Computed values

Crystal  Symmetry  experiment  Method  Result
KFeSe₂  C2/c, #15  -  r²SCAN, averaged at 300 K  average effective mass of holes 1.15 m0
Ac2PtTl4In4  P4/mmm  -  r2SCAN meta-GGA  magnetic moment per atom 0.00 μ_B/atom
2H-MoSe2  P63/mmc  MoSe2 (P63/mmc): hole mass 0.6 m_e (monolayer, 80 K, micro-ARPES)  r²SCAN+D4  minimum splitting between the top two valence bands near the VBM 0.33 eV; mh* along the lightest direction 0.89 m0; maximum eigenvalue of the hole effective-mass tensor 1.07 m0; splitting between the top two valence bands at the VBM 0.96 eV; average in-plane mh* 0.89 m0
CaGa₄O₇  C2/c, #15  -  HSE06 hybrid DFT  calculated minimum vertical gap between the valence and conduction bands 4.52 eV